When Sr2MgSb2 (Cmc21) (-0.8% uniaxial strain along [001]) is calculated with PBEsol, the volume is 33 Å³/atom.
When Al3BN3Sb (P3m1, trigonal) is calculated with r²SCAN, the volume is 13 Å³/atom.
When NiCoYLaSe6 (R3, rhombohedral) is calculated with HSE06, the volume is 21 Å³/atom.
When AgCuHgPbTe4 (I-4) is calculated with HSEsol, the volume is 32 Å³/atom.
When AuPdAgLa (Pmmm, orthorhombic) is calculated with TPSS, the volume is 21 Å³/atom.
We ran optB86b-vdW on MgPdSrBa (R3m, rhombohedral) and found that its volume is 37 Å³/atom.
We ran PBEsol on Y2Au2Ga (Cmmm) and found that its volume is 22 Å³/atom.
When La2Cu2Sb2N (I4/mmm, tetragonal) is calculated with LDA, the volume is 21 Å³/atom.
When Ca2Sr2AsS2Cl (Imm2, orthorhombic) is calculated with PET-MAD-S 1.6 (machine-learned potential), the volume is 27 Å³/atom.
When Ga3P2As (P3m1, trigonal) is calculated with PBEsol, the volume is 21 Å³/atom.
We ran PET-OMat-S (machine-learned potential) on InCl (P63/mmc, hexagonal) and found that its volume is 41 Å³/atom. In experiments on InCl (P213), the volume is 29.56 Å³/atom (diffraction).
When TePBr (P3m1, trigonal) is calculated with LDA, the volume is 25 Å³/atom.
We ran r²SCAN on Pb3CdTe4 (Pmmm) and found that its volume is 33 Å³/atom.
When AgScSrSe3 (Cmcm, orthorhombic) is calculated with PBEsol, the volume is 23 Å³/atom.
We ran HISS on Ba2AuO2Cl (R-3m) and found that its volume is 26 Å³/atom.
When Ta3TiCo2 (Fmm2) is calculated with PET-OMat-S (machine-learned potential), the volume is 15 Å³/atom.
When Al6Pt (C2/m, monoclinic) is calculated with MACE-MPA-0 (machine-learned potential), the volume is 16 Å³/atom.
When ZrKF5 (Immm, orthorhombic) is calculated with r²SCAN, the volume is 20 Å³/atom. When ZrKF5 (P-1) is measured, the volume is 13.64 Å³/atom (293 K, diffraction).
We ran PET-MAD-S 1.6+D3(BJ) (machine-learned potential) on Zn5CdO6 (P31m, trigonal) and found that its volume is 12 Å³/atom.
When Ag2BaS2 (P-3m1, trigonal) is calculated with PBEsol, the volume is 23 Å³/atom. When it is measured, the volume is 23.97 Å³/atom (diffraction).
We ran PET-OMat-S (machine-learned potential) on MgYNi2Ga2 (C2/m) and found that its volume is 17 Å³/atom.
When Zn2Mg3S3Se2 (R3m, rhombohedral) (-2.25% uniaxial strain parallel to [1-100]) is calculated with SevenNet-0 (machine-learned potential), the volume is 23 Å³/atom.
We ran BEEF-vdW on Al3Ni2 (Immm) (-2% biaxial strain in the (100) plane) and found that its volume is 13 Å³/atom.
We ran OFR2 on Co2C (Pnnm) (+1.2% uniaxial strain along [100]) and found that its volume is 9 Å³/atom. As measured, unstrained Co2C (Pnnm) has a volume of 9.38 Å³/atom (diffraction).